First-principles data

HISS run on EuC₂ (europium dicarbide) [I4/mmm], (100) slab, 5.7 Å film finished: net magnetic moment = 2.30 μB/atom
PBEsol run on ZrTi₃Pt₄Si₄ [Pm], neutral Pt vacancy defect (site 3 of 4), 24-atom cell finished: density of states within about 0.4 eV of the Fermi level = 0.492 states/eV per atom
r2SCAN+D4 run on In₃Se₄ [R3̄m] finished: density of states within about 0.4 eV of the Fermi level = 0.194 states/eV per atom
MACE-MPA-0 (machine-learned potential) run on La₈SiSb₅ [I4̄], neutral La vacancy defect (9-fold site), 28-atom cell, from the pure elements finished: formation energy = 1.65 eV
r2SCAN run on beta-K2SO4-type barium orthosilicate finished: lattice constant a = 7.519 Å, lattice constant b = 5.803 Å, lattice constant c = 10.25 Å; vs lab value: a = 7.507, b = 5.811, c = 10.22 Å (powder XRD, on the paper's own axes)
BLYP run on geikielite (magnesium titanate), Ag-on-Mg substitution, 1 in 8 (remark: doubtful: it includes the strain energy of another functional's geometry) finished: substitution energy = 6.76 eV
WC run on Ca₃PClI₂ [P4/mmm] finished: shear modulus (Hill average) = 22.85 GPa, Young's modulus (Hill average) = 56.77 GPa, elastic constant C11 = 90.33 GPa, elastic constant C12 = 14.95 GPa, elastic constant C13 = 9.90 GPa, elastic constant C33 = 80.98 GPa
PBEsol run on Zr₃CrAl₂C₂ [P3m1], neutral Al-on-Zr antisite defect (site 1 of 3), 32-atom cell finished: density of states within about 0.4 eV of the Fermi level = 0.521 states/eV per atom, spin polarisation near the Fermi level = 4.64 %, net spin moment of the cell = 4.421 μB, largest spin moment on one atom = 1.205 μB
SCAN0 run on Pb₅Sn₃S₈ [Pmm2], neutral S vacancy defect (site 2 of 6), 32-atom cell (remark: doubtful: the cells may differ in a second way, such as a distortion that only some of them made, so their differences needn't come from the stated change) finished: calculated widest gap near the Fermi level = 1.026 eV, calculated gap between filled and empty levels = 1.026 eV
AM05 run on SrCaRuCuZn₆ [Cm] (remark: doubtful: it includes the strain energy of another functional's geometry) finished: energy of mixing from Sr2RuCuZn6 and Ca2RuCuZn6 in the C2/m structure = 0.395 meV/atom
r2SCAN run on (101̄0)-oriented D019 Ni₃Sn surface, 9.1 Å film finished: work function = 4.49 eV
PBEsol run on BaPbMgF6 [Cmcm] finished: formation energy = -3.26 eV/atom
PBEsol run on Co₅Ni₂Al₅ [C2], neutral Co-on-Al antisite defect (next to 8 Al, 2 Co and 2 Ni), 36-atom cell finished: density of states within about 0.4 eV of the Fermi level = 0.999 states/eV per atom, spin polarisation near the Fermi level = -39.82 %, net spin moment of the cell = 16.96 μB, largest spin moment on one atom = 1.391 μB
PET-OMat-S (machine-learned potential) run on V₂MoIr [Fm3̄m], W-on-vanadium substitution, 1 in 16 finished: substitution energy = 1.02 eV
rev-vdW-DF2 run on TiNbWN₃ [P6̄], neutral W vacancy defect, 36-atom cell, from the pure elements (remark: doubtful: it includes the strain energy of another functional's geometry) finished: formation energy = 2.70 eV
r2SCAN run on Au8Ag3In2 [Cmmm], Ge substituting for In, 1 in 4 finished: lattice constant a = 7.782 Å, lattice constant b = 16.80 Å, lattice constant c = 3.945 Å, mean distance from the doped site to its 8 nearest neighbours = 2.783 Å, change in volume per atom = -1.148 %
r2SCAN run on IrPt₂ [P3̄m1] finished: lattice constant a = 2.778 Å, lattice constant c = 6.698 Å
PET-OMat-S (machine-learned potential) run on CeCoSb2 [P4/nmm], (100) surface, 6.5 Å film finished: surface energy = 0.82 J/m2
r2SCAN run on hexagonal Laves phase YRu₂ finished: volume = 17.6 Å³/atom
PET-OMAD-S (machine-learned potential) run on TaSn₂S₄Se₂ [P1], neutral Sn vacancy defect (next to 3 S and 3 Se), 36-atom cell, from the pure elements (remark: doubtful: it includes the strain energy of another functional's geometry) finished: formation energy = 2.67 eV
PBEsol run on (101̄0)-oriented CuPd₆AuSn₄ surface [P3̄m1], 7.8 Å film (remark: doubtful) finished: density of states within about 0.2 eV of the Fermi level = 0.462 states/eV per atom
r2SCAN run on Mg2Ni3In3 [P63/mcm], Si substituting for In, 1 in 12 finished: density of states within about 0.4 eV of the Fermi level = 0.369 states/eV per atom
r2SCAN+rVV10 run on FePbO3 [R-3] (remark: doubtful) finished: lattice constant c = 19.52 Å
HSE06 run on Ti₂NbAl₃ [P3̄m1] finished: calculated band gap = 0.00 eV